Calculated properties

When La5Sn3Br in P6_3/mcm, hexagonal is calculated with r2SCAN, the per-atom electron population of the occupied La(5d) states is 2.0, the occupied La 5d band center relative to the Fermi level is -1.79 eV, the per-atom electron population of the occupied La(4f) states is 0.1, the occupied La 4f band center relative to the Fermi level is -1.26 eV, the per-atom electron population of the occupied Sn(5s) states is 1.4 and the occupied Sn 5s band center relative to the Fermi level is -6.85 eV.
We ran r2SCAN on Eu-151 Moessbauer spectrometry of EuHf(BO3)2 in R-3, rhombohedral and found that its Eu Mössbauer isomer shift with respect to EuF3 is -14.5 mm/s, its nuclear quadrupole coupling constant of europium is -5.16 mm/s, its electric field gradient Vzz at Eu is -4.11 ×10²¹ V/m² and its EFG asymmetry parameter η at the Eu site is 0.00.
When Mg2Ir5SiB2 in P4/mbm, tetragonal is calculated with r2SCAN, the cell volume per atom is 12.6 A^3/atom. In the lab, Mg2Ir5SiB2 (P4/mbm) shows a volume of 12.56 Å³/atom (diffraction).
When Ti4VBi2 in I4/mcm, tetragonal is calculated with r2SCAN, the average volume of titanium atoms by Bader partitioning is 13.2 Å³, the average volume of vanadium atoms by Bader partitioning is 19.0 Å³ and the average volume of bismuth atoms by Bader partitioning is 35.8 Å³.
When BiSn3S6 in P2_1/m, monoclinic is calculated with r2SCAN+rVV10, the C11 is 46.0 GPa, the C12 is 29.5 GPa, the C13 is 26.1 GPa, the C22 is 101 GPa, the C23 is 19.0 GPa and the C33 is 37.4 GPa.
We ran r2SCAN on Y2Pd4P3 in I-4m2, tetragonal and found that its 4d-projected local density of states at the Fermi level per eV per yttrium atom is 0.38, its 4d-projected local density of states at the Fermi level per eV per palladium atom is 0.11 and its 3p-projected local density of states at the Fermi level per eV per phosphorus atom is 0.13.
When Cu15Al4Sn in P4/mmm, tetragonal is calculated with r2SCAN, the average Bader charge of Cu is -0.44 e, the average Bader charge of Al is 1.59 e and the average Bader charge of Sn is 0.23 e.
We ran r2SCAN shifted to the HSE06 gap + SOC on Cs2CaMgBi2 in P-4m2, tetragonal and found that its real part of the refractive index at 589 nm with the electric field perpendicular to c is 3.61 and its index of refraction along c at a wavelength of 589 nm is 3.54.
When PuRh2Au in P4/mmm, tetragonal is calculated with r2SCAN, the optical absorption per unit volume of a small spherical particle in water between 400 and 700 nm is 8.3 μm²/μm³ and the optical absorption per unit volume of a small spherical particle in water between 700 and 1350 nm is 6.1 μm²/μm³.
When Y2CoRh in P4/mmm is calculated with r2SCAN, the perceptual lightness L* is 77, the redness (a*) is 4, the color parameter b* is 5 and the C* is 6.
When CaNi4Sn2 in I4/mcm is calculated with r2SCAN (remark: metallic, and in good metals electrons carry most of the heat), the ratio of bulk to shear moduli (K/G) is 3.44, the longitudinal sound velocity vL is 4.73 km s⁻¹, the speed of sound (transverse waves) is 2.17 km s⁻¹, the average speed of sound is 2.44 km s⁻¹, the θ_Debye is 287 K and the amorphous limit of the lattice thermal conductivity is 0.79 W/m-K.
When Ca2CrF6 in P4_2/mnm, tetragonal is calculated with r2SCAN+U, the average Bader charge of Ca is 1.69 e, the average Bader charge of Cr is 1.62 e and the average Bader charge of F is -0.83 e.